In the lab, Cu3AsS4 (Pmn21) shows a smallest direct gap of 1.44 eV (optical and photocurrent spectra). Calculations on enargite Cu₃AsS₄ with QSGW with the vertex yield an E_g^dir (QSGW + vertex) of 0.92 eV.